LiNbO3-type magnesium titanate
functional: r2SCAN meta-GGA
V/N: 10.2 Å^3/atom
observed: MgTiO3 (R-3): volume = 10.25 Å³/atom (diffraction)

La1 O6 Sb1 Si1 (P312, no. 149)
functional: r2SCAN meta-GGA
V/N: 12.6 Å^3/atom

As4 In2 Mg1 Sn1 (I-42m, no. 121)
functional: r2SCAN+rVV10
V/N: 27.7 Å^3/atom

ramsdellite titanium dioxide (Pnma, no. 62)
functional: HSE06 hybrid DFT
V/N: 11.3 Å^3/atom
observed: volume = 11.43 Å³/atom (diffraction)

Hf3V4O16 (P-1)
functional: r2SCAN+U
V/N: 11.1 Å^3/atom

Au1 O1 (P21/c, no. 14)
functional: r2SCAN meta-GGA
V/N: 14.8 Å^3/atom

CuPt-ordered In2AsP
functional: r2SCAN+rVV10
V/N: 26.8 Å^3/atom

Cs1 Ge2 I5 (C2/m, no. 12)
functional: r2SCAN+rVV10
V/N: 40.1 Å^3/atom